| compound | symmetry | system | theory | remark | result | lab value |
|---|---|---|---|---|---|---|
| monoclinic SnMoSSe3 | Pm, monoclinic | - | DFT-PBEsol | doubtful: it includes the strain energy of another functional's geometry | ΔEf -0.3 eV per atom | - |
| trigonal Ba2SrZr2TiO9 | P-3m1, trigonal | - | DFT-HSE06 | - | mass per unit volume 5.922 g/cm³; mean NN distance 2.192 Å; cell length a 5.797 Å; unit-cell parameter c 7.097 Å; average Ti-site bond length (6 nearest neighbors) 1.976 Å | - |
| tetragonal V4Fe2NiPtSn4 | I-4, tetragonal | - | DFT-HSE06 | - | ΔEf 0.0 eV per atom | - |
| orthorhombic SbGaO3 | Pnma, orthorhombic | - | DFT-r2SCAN | - | ΔEf -1.6 eV per atom | - |
| 4Hc-TaSe2 | P63mc | +1% biaxial strain in the (0001) plane | r²SCAN+D3(BJ) | - | cell length a 3.485 Å; unit-cell parameter c 25.59 Å; mass per unit volume 8.365 g/cm³; mean NN distance 2.602 Å; smallest first-neighbour distance of tantalum 2.600 Å; largest Ta–ligand distance in the first coordination shell 2.604 Å | unstrained TaSe2 (2H, P63/mmc): density 8.669 g/cm³; unstrained TaSe2 (4Hc, P63mc): a = 3.434 Å |
| tetragonal Pt2CoAl3 | P4/mmm, tetragonal | lattice fixed to that of Rh2CoAl3 | DFT-r2SCAN | - | electronic DOS in a window of about ±0.2 eV centered on the Fermi energy 0.291 states/eV per atom; spin polarisation near the Fermi level -1.64 %; maximum local spin moment 1.041 Bohr magnetons | - |
| tetragonal CeCu2BiO2Se2 | P4mm, tetragonal | - | DFT-r2SCAN | - | electronic DOS in a window of about ±0.2 eV centered on the Fermi energy 0.702 states/eV per atom; spin polarisation near the Fermi level 96.88 %; maximum local spin moment 0.928 Bohr magnetons | - |
| Fe13Ni | Amm2 | +1.5% biaxial strain in the (100) plane | DFT-PBEsol | doubtful | largest Fe–ligand distance in the first coordination shell 2.549 Å; (100) out-of-plane strain -0.596 % | - |
| monoclinic MoAs2 (molybdenum diarsenide) | C2/m, monoclinic | (001)-plane biaxial strain: +1.2% | DFT-PBEsol | - | volume per atom 17 Å^3/atom | unstrained MoAs2 (C2): volume 16.77 Å³/atom (diffraction) |
| V2TaGe6 | C222 | - | MS0 | - | electronic DOS in a window of about ±0.2 eV centered on the Fermi energy 0.477 states/eV per atom | - |
| cubic TiCo4Pt | F-43m, cubic | (111)-plane biaxial strain: -1.5% | OFR2 | doubtful | electronic DOS in a window of about ±0.2 eV centered on the Fermi energy 1.299 states/eV per atom; spin polarisation near the Fermi level -70.72 %; maximum local spin moment 1.522 Bohr magnetons | - |
| ZrMg2Ga | I4/mmm | - | SCAN | - | electronic DOS in a window of about ±0.2 eV centered on the Fermi energy 0.898 states/eV per atom; average electron speed at the Fermi level 3.420 10⁵ m/s | - |
| HfTiS3Se | Cm | +5.4% shear strain between [001] and [010] | r²SCAN+D3(BJ) | - | strain-induced change in total energy 11.18 meV/atom; tangential stress 3.111 GPa | - |
| V4Cr | R-3m | -2% uniaxial strain along [0001] | BEEF-vdW | - | electronic DOS in a window of about ±0.2 eV centered on the Fermi energy 1.519 states/eV per atom; strain-induced change in total energy 2.051 meV/atom; uniaxial stress (tension positive) -2.063 GPa | - |
| trigonal Cs3RbLi2BiAs | P3m1, trigonal | - | DFT-HSE06 | doubtful: it relaxed to a cell whose proportions differ from the given one's by over 8% | ΔEf -0.4 eV per atom | - |
| trigonal Hf2TiSiC4 | P3m1, trigonal | P3m1 chemical order, 20% hetero-pairs | DFT-HSE06 | - | calculated Eg 1.6 eV | - |
| orthorhombic Co4Pt3Ni | Immm, orthorhombic | - | SevenNet-l3i5 (machine-learned potential) | without LO-TO splitting | highest phonon wavenumber at q = 0 (without LO–TO splitting) 259 cm⁻¹ | - |
| cubic Re3Ir | Pm-3m, cubic | lattice fixed to that of Mn3Ir | DFT-r2SCAN | doubtful | electronic DOS in a window of about ±0.2 eV centered on the Fermi energy 0.732 states/eV per atom; elastic modulus C12 250.5 GPa | - |
| VMn2GaO6 | R3 | - | DFT-HSE06 | - | net spin moment 1.0 μ_B/atom | - |
| monoclinic TlCu7O4 | C2/m, monoclinic | - | vdW-DF-cx | - | harmonic mean of the directional hole effective masses 0.451 m0 | - |
| trigonal CrSCl (chromium thiochloride) | P3m1, trigonal | external pressure of 2 GPa | rev-vdW-DF2 | - | net spin moment 1.0 μ_B/atom | - |
| D022 vanadium trialuminide | I4/mmm, tetragonal | - | DFT-PBEsol | - | electronic DOS in a window of about ±0.2 eV centered on the Fermi energy 0.253 states/eV per atom; average electron speed at the Fermi level 2.080 10⁵ m/s | - |
| monoclinic HfS3 (hafnium trisulphide) | P21/m, monoclinic | +3% [100] uniaxial strain | DFT (LDA) | - | volume per atom 19 Å^3/atom | - |
| triclinic C26H8Cl2F14N2O4 | P-1, triclinic | - | r²SCAN+D3(BJ) | - | bulk modulus B0 10 GPa | - |